DFT results

GaAlAs2 (space group P-4m2) was studied in GGA-PBEsol, where its unit-cell parameter a equals 4.016 Å, its unit-cell parameter c equals 11.32 Å, its theoretical density equals 4.485 g/cc and its mean nearest-neighbour (NN) spacing equals 2.456 Å. Within DFT-LDA, Heusler ScPd₂Sn (space group Fm-3m) is found to have a mean atomic volume of 17 Å^3/atom. In the lab, it shows a volume of 17.19 Å³/atom (diffraction). cubic Ta₃V intermetallic (space group Fm-3m) was studied in GGA-PBEsol, where its density of electronic states g(E) within roughly 0.4 eV on either side of the Fermi level equals 1.401 states/eV per atom, its arithmetic mean of the Voigt and Reuss shear moduli equals 56.61 GPa, its Hill Young's modulus EH equals 155.3 GPa, its frequency of the highest optical mode at Γ in the computed cell equals 205.4 cm^-1, its ΔE_mix vs. Im-3m V and Im-3m Ta equals 48.72 meV per atom and its polycrystalline Poisson's ratio ν (Hill average) equals 0.372. Within GGA-PBEsol, AlB2-type NbB2 (space group P6/mmm) (-0.5% uniaxial strain along [0001]) is found to have an average Poisson strain of 0.134 %.